Computed values

According to GGA-PBEsol, TiCoPtAl (P4mm) has an atomic volume of 13.5 Å³ per atom.

At the MACE-MPA-0 (machine-learned potential) level, Co4HfZrSi4 (No. 65) shows an atomic volume of 13.5 Å³ per atom.

According to r²SCAN, ThOs2B2 (No. 70) (+1% biaxial strain in the (010) plane) has an atomic volume of 15.4 Å³ per atom.

At the r²SCAN+rVV10 level, β-GaS (P63/mmc) (started as P63/mmc) shows an atomic volume of 21.6 Å³ per atom. Experiment gives it a volume of 21.57 Å³/atom (diffraction).

At the EAM (force field) level, FeCo7 (No. 123) shows an atomic volume of 11.2 Å³ per atom.

At the GGA-PBEsol level, HfSiC2 (P3m1) (+2% uniaxial strain along [0001]) shows an atomic volume of 13.0 Å³ per atom.

At the r²SCAN level, ThPt2Ge2 (No. 129) shows an atomic volume of 19.1 Å³ per atom.

According to GGA-PBEsol, Sn2NS (No. 123) has an atomic volume of 19.8 Å³ per atom.

At the SevenNet-0 (machine-learned potential) level, NbMn2Al (Fm-3m) (-0.5% biaxial strain in the (001) plane) shows an atomic volume of 13.5 Å³ per atom.

At the GGA-PBE level, Au2In (No. 194) (at 15 GPa) shows an atomic volume of 17.6 Å³ per atom.

At the PET-OMAD-S (machine-learned potential) level, TiHfSi (No. 194) (-1.2% biaxial strain in the (0001) plane) shows an atomic volume of 16.1 Å³ per atom.

According to GGA-PBEsol, rock-salt LuTe (Fm-3m) has an atomic volume of 26.3 Å³ per atom. Experimentally, it has a volume of 26.48 Å³/atom (diffraction).